| Formula | Space group | Theory | Result | lab value |
|---|---|---|---|---|
| tetragonal GdLiF4 | I41/a | rVV10 | isotropic shear modulus 29.9 GPa; polycrystalline Young's modulus E 80.0 GPa; isotropic Poisson ratio ν 0.336; elastic stiffness coefficient c11 112 GPa; elastic stiffness coefficient c12 56.4 GPa; elastic stiffness coefficient c13 63.4 GPa | - |
| cubic Laves phase Al2La | Fd-3m | revPBE+D3 | isotropic shear modulus 51.8 GPa; polycrystalline Young's modulus E 126 GPa; isotropic Poisson ratio ν 0.215; elastic stiffness coefficient c11 154 GPa; elastic stiffness coefficient c12 33.3 GPa; elastic stiffness coefficient c13 33.3 GPa | C11 144 GPa |
| CaGeO3 perovskite | Pnma | r2SCAN | isotropic shear modulus 116 GPa; polycrystalline Young's modulus E 292 GPa; isotropic Poisson ratio ν 0.255; elastic stiffness coefficient c11 341 GPa; elastic stiffness coefficient c12 127 GPa; elastic stiffness coefficient c13 113 GPa | shear modulus 109 GPa (perovskite, isotropic aggregate) |
| 312 MAX phase Ti3GeC2 | - | HSE06+D3 | isotropic shear modulus 165 GPa; polycrystalline Young's modulus E 394 GPa; isotropic Poisson ratio ν 0.196; elastic stiffness coefficient c11 431 GPa; elastic stiffness coefficient c12 111 GPa; elastic stiffness coefficient c13 113 GPa | shear modulus 142 GPa (300 K, ultrasonic pulse echo), Young's modulus 347 GPa (polycrystal, 298 K, resonant ultrasound spectroscopy), Poisson's ratio 0.196 (polycrystal, 298 K, resonant ultrasound spectroscopy) |
| rock salt BaS | - | HSE06+D3 | isotropic shear modulus 27.5 GPa; polycrystalline Young's modulus E 69.6 GPa; isotropic Poisson ratio ν 0.263; elastic stiffness coefficient c11 114 GPa; elastic stiffness coefficient c12 16.2 GPa; elastic stiffness coefficient c13 16.2 GPa | - |
| L10 AlTi | - | r2SCAN+D3 | isotropic shear modulus 81.8 GPa; polycrystalline Young's modulus E 202 GPa; isotropic Poisson ratio ν 0.234; elastic stiffness coefficient c11 227 GPa; elastic stiffness coefficient c12 61.5 GPa; elastic stiffness coefficient c13 92.2 GPa | AlTi (γ, P4/mmm): shear modulus 70.1 GPa, Young's modulus 175 GPa, Poisson's ratio 0.238 |
| hcp Gd | P63/mmc | r2SCAN0 | isotropic shear modulus 29.0 GPa; polycrystalline Young's modulus E 69.7 GPa; isotropic Poisson ratio ν 0.203; elastic stiffness coefficient c11 91.5 GPa; elastic stiffness coefficient c12 23.8 GPa; elastic stiffness coefficient c13 12.6 GPa | shear modulus 21.8 GPa (α, 298 K), Young's modulus 54.8 GPa (α (hcp), 300 K), Poisson's ratio 0.259 (polycrystal, 295 K), C11 67.8 GPa (single crystal), C12 25 GPa (hcp, single crystal, 298 K), C13 21.3 GPa (hcp, single crystal, 298 K) |
| LuNi2B2C | I4/mmm | r2SCAN | isotropic shear modulus 83.9 GPa; polycrystalline Young's modulus E 221 GPa; isotropic Poisson ratio ν 0.319; elastic stiffness coefficient c11 305 GPa; elastic stiffness coefficient c12 173 GPa; elastic stiffness coefficient c13 135 GPa | C11 293.9 GPa (77 K, ultrasonic phase method), C12 163.4 GPa (77 K, ultrasonic phase method) |
| rock salt YS | Fm-3m | vdW-DF-cx | isotropic shear modulus 47.3 GPa; polycrystalline Young's modulus E 123 GPa; isotropic Poisson ratio ν 0.302; elastic stiffness coefficient c11 261 GPa; elastic stiffness coefficient c12 24.9 GPa; elastic stiffness coefficient c13 24.9 GPa | shear modulus 48.88 GPa (NaCl type, polycrystal), Young's modulus 125.5 GPa (single crystal, isotropic average of ultrasonic single-crystal elastic constants), Poisson's ratio 0.284 (single crystal, isotropic average of ultrasonic single-crystal elastic constants), C11 250 GPa, C12 20 GPa |
| pyrochlore Ti2Yb2O7 | - | r2SCAN+D4 | isotropic shear modulus 112 GPa; polycrystalline Young's modulus E 285 GPa; isotropic Poisson ratio ν 0.269; elastic stiffness coefficient c11 371 GPa; elastic stiffness coefficient c12 124 GPa; elastic stiffness coefficient c13 124 GPa | - |
| perovskite TiYO3 | - | BLYP | isotropic shear modulus 73.8 GPa; polycrystalline Young's modulus E 194 GPa; isotropic Poisson ratio ν 0.312; elastic stiffness coefficient c11 293 GPa; elastic stiffness coefficient c12 132 GPa; elastic stiffness coefficient c13 136 GPa | - |
| B2 CdTm | - | HSE06 | isotropic shear modulus 34.0 GPa; polycrystalline Young's modulus E 86.5 GPa; isotropic Poisson ratio ν 0.270; elastic stiffness coefficient c11 85.9 GPa; elastic stiffness coefficient c12 51.2 GPa; elastic stiffness coefficient c13 51.2 GPa | - |
| fluorite CdF2 | - | LDA | isotropic shear modulus 35.8 GPa; polycrystalline Young's modulus E 98.2 GPa; isotropic Poisson ratio ν 0.371; elastic stiffness coefficient c11 205 GPa; elastic stiffness coefficient c12 87.9 GPa; elastic stiffness coefficient c13 87.9 GPa | shear modulus 32.62 GPa (fluorite, 295 K, Hill average of single-crystal constants, ultrasonic pulse), Poisson's ratio 0.36 (fluorite, 295 K, Hill average of single-crystal constants, ultrasonic pulse), C11 184 GPa (fluorite, single crystal, 295 K), C12 68 GPa (fluorite, single crystal, 300 K, ultrasonic) |
| β-K2SO4 | - | vdW-DF-cx | isotropic shear modulus 17.4 GPa; polycrystalline Young's modulus E 43.6 GPa; isotropic Poisson ratio ν 0.255; elastic stiffness coefficient c11 56.0 GPa; elastic stiffness coefficient c12 19.4 GPa; elastic stiffness coefficient c13 17.9 GPa | shear modulus 17.4 GPa, Young's modulus 44.1 GPa, Poisson's ratio 0.27 |
| hexagonal Re2C | P63/mmc | rev-vdW-DF2 | isotropic shear modulus 270 GPa; polycrystalline Young's modulus E 665 GPa; isotropic Poisson ratio ν 0.231; elastic stiffness coefficient c11 736 GPa; elastic stiffness coefficient c12 229 GPa; elastic stiffness coefficient c13 209 GPa | - |
| tetragonal Ni2YB2C | I4/mmm | HSE06 | isotropic shear modulus 75.6 GPa; polycrystalline Young's modulus E 201 GPa; isotropic Poisson ratio ν 0.327; elastic stiffness coefficient c11 297 GPa; elastic stiffness coefficient c12 135 GPa; elastic stiffness coefficient c13 156 GPa | C11 294 GPa (300 K, ultrasound), C12 157 GPa (single crystal, 300 K, resonant ultrasound spectroscopy), C13 125 GPa (300 K, ultrasound) |
| MgCr2O4 | Cmcm | PBEsol | isotropic shear modulus 103 GPa; polycrystalline Young's modulus E 263 GPa; isotropic Poisson ratio ν 0.281; elastic stiffness coefficient c11 351 GPa; elastic stiffness coefficient c12 125 GPa; elastic stiffness coefficient c13 80.0 GPa | - |
| rock-salt RbI | Fm-3m | vdW-DF2 | isotropic shear modulus 5.59 GPa; polycrystalline Young's modulus E 14.4 GPa; isotropic Poisson ratio ν 0.292; elastic stiffness coefficient c11 29.5 GPa; elastic stiffness coefficient c12 2.6 GPa; elastic stiffness coefficient c13 2.6 GPa | shear modulus 4.99 GPa (rock salt, 295 K, Hill average of measured single-crystal constants, ultrasonic pulse), Young's modulus 13.04 GPa (NaCl structure, polycrystal, 298 K, Voigt-Reuss-Hill average of single-crystal constants, from single-crystal elastic constants), Poisson's ratio 0.303 (isotropic average of measured elastic constants), C11 25.73 GPa (NaCl type, single crystal, 298 K), C12 3.7 GPa (295 K) |
| Cr3Si | Pm-3n | HSE06+D3 | isotropic shear modulus 83.7 GPa; polycrystalline Young's modulus E 200 GPa; isotropic Poisson ratio ν 0.196 | shear modulus 137 GPa, Young's modulus 350 GPa, Poisson's ratio 0.286 |
| BaV2O6·H2O | P212121 | rVV10 | isotropic shear modulus 17.6 GPa; polycrystalline Young's modulus E 45.3 GPa; isotropic Poisson ratio ν 0.292; elastic stiffness coefficient c11 65.0 GPa; elastic stiffness coefficient c12 33.2 GPa; elastic stiffness coefficient c13 26.8 GPa | - |
| α-Zr | - | r2SCANh | isotropic shear modulus 48.6 GPa; polycrystalline Young's modulus E 125 GPa; isotropic Poisson ratio ν 0.287; elastic stiffness coefficient c11 165 GPa; elastic stiffness coefficient c12 63.2 GPa; elastic stiffness coefficient c13 62.0 GPa | shear modulus 34.1 GPa (hcp), Young's modulus 90 GPa, Poisson's ratio 0.35 (α), C11 143.4 GPa (single crystal, ultrasonic), C12 72.8 GPa (single crystal, ultrasonic), C13 65.3 GPa (single crystal, ultrasonic) |
| hcp Dy | - | r2SCAN | isotropic shear modulus 26.4 GPa; polycrystalline Young's modulus E 65.5 GPa; isotropic Poisson ratio ν 0.240; elastic stiffness coefficient c11 78.0 GPa; elastic stiffness coefficient c12 25.9 GPa; elastic stiffness coefficient c13 22.1 GPa | shear modulus 24.7 GPa (α, hexagonal), Young's modulus 63.1 GPa (low reliability), Poisson's ratio 0.245 (A3 (hcp)), C11 74.66 GPa (α, hcp, single crystal, 298 K, adiabatic), C12 25.3 GPa (single crystal, 300 K), C13 21.8 GPa (single crystal) |
| Cu | Fm-3m | r2SCAN | isotropic shear modulus 57.6 GPa; polycrystalline Young's modulus E 155 GPa; isotropic Poisson ratio ν 0.342; elastic stiffness coefficient c11 202 GPa; elastic stiffness coefficient c12 144 GPa; elastic stiffness coefficient c13 144 GPa | shear modulus 45 GPa (approximate), Young's modulus 120 GPa (293 K, soft), Poisson's ratio 0.35 (fcc), C11 168 GPa (single crystal, 300 K), C12 121 GPa (fcc, single crystal, 298 K) |
| cubic Hf3N4 | - | BLYP | isotropic shear modulus 45.8 GPa; polycrystalline Young's modulus E 123 GPa; isotropic Poisson ratio ν 0.340; elastic stiffness coefficient c11 222 GPa; elastic stiffness coefficient c12 80.6 GPa; elastic stiffness coefficient c13 80.6 GPa | - |
| rhombohedral Ca2N | R-3m | r2SCANh | isotropic shear modulus 16.1 GPa; polycrystalline Young's modulus E 42.1 GPa; isotropic Poisson ratio ν 0.310; elastic stiffness coefficient c11 109 GPa; elastic stiffness coefficient c12 29.8 GPa; elastic stiffness coefficient c13 5.0 GPa | - |
| Li2O | Fm-3m | vdW-DF-cx | isotropic shear modulus 69.1 GPa; polycrystalline Young's modulus E 160 GPa; isotropic Poisson ratio ν 0.155; elastic stiffness coefficient c11 198 GPa; elastic stiffness coefficient c12 16.5 GPa; elastic stiffness coefficient c13 16.5 GPa | Young's modulus 140 GPa (ceramic), C11 202 GPa (300 K, inelastic neutron scattering), C12 21.5 GPa (300 K, inelastic neutron scattering) |
| calcite-type CdCO3 | - | rVV10 | isotropic shear modulus 33.9 GPa; polycrystalline Young's modulus E 91.3 GPa; isotropic Poisson ratio ν 0.346; elastic stiffness coefficient c11 181 GPa; elastic stiffness coefficient c12 93.7 GPa; elastic stiffness coefficient c13 75.7 GPa | - |
| magnesite (MgCO3) | R-3c | HSE06 | isotropic shear modulus 68.5 GPa; polycrystalline Young's modulus E 171 GPa; isotropic Poisson ratio ν 0.248; elastic stiffness coefficient c11 260 GPa; elastic stiffness coefficient c12 76.4 GPa; elastic stiffness coefficient c13 57.0 GPa | shear modulus 67.93 GPa (calcite type, 298 K, Hill average of single-crystal stiffnesses, ultrasonic pulse), Young's modulus 169.7 GPa (magnesite), Poisson's ratio 0.251 (calcite type, 298 K, Hill average of single-crystal stiffnesses, ultrasonic pulse), C11 259 GPa (ultrasonic), C12 76 GPa (Brillouin scattering), C13 58.8 GPa (magnesite) |
| 3C-GaP | - | HSE06+D3 | isotropic shear modulus 59.1 GPa; polycrystalline Young's modulus E 147 GPa; isotropic Poisson ratio ν 0.242; elastic stiffness coefficient c11 149 GPa; elastic stiffness coefficient c12 67.5 GPa; elastic stiffness coefficient c13 67.5 GPa | shear modulus 56.5 GPa, Young's modulus 140 GPa, Poisson's ratio 0.31 (single crystal), C11 140.5 GPa (zinc blende, 300 K), C12 62.03 GPa (zinc blende, 300 K) |
| NaCl-type CeS | - | vdW-DF3-opt2 | isotropic shear modulus 54.5 GPa; polycrystalline Young's modulus E 137 GPa; isotropic Poisson ratio ν 0.257; elastic stiffness coefficient c11 259 GPa; elastic stiffness coefficient c12 11.6 GPa; elastic stiffness coefficient c13 11.6 GPa | - |
| cyanospinel K2HgC4N4 | - | rVV10 | isotropic shear modulus 1.74 GPa; polycrystalline Young's modulus E 5.05 GPa; isotropic Poisson ratio ν 0.455; elastic stiffness coefficient c11 23.0 GPa; elastic stiffness coefficient c12 16.8 GPa; elastic stiffness coefficient c13 16.8 GPa | - |
| rock-salt NaF | Fm-3m | r2SCAN+D4 | isotropic shear modulus 36.0 GPa; polycrystalline Young's modulus E 88.6 GPa; isotropic Poisson ratio ν 0.233; elastic stiffness coefficient c11 121 GPa; elastic stiffness coefficient c12 22.2 GPa; elastic stiffness coefficient c13 22.2 GPa | shear modulus 31.4 GPa (298 K, ultrasonic pulse superposition), Young's modulus 76 GPa, Poisson's ratio 0.24 (cubic, 293 K, polycrystal average from single-crystal data), C11 108.5 GPa (4.2 K), C12 22.9 GPa (4.2 K) |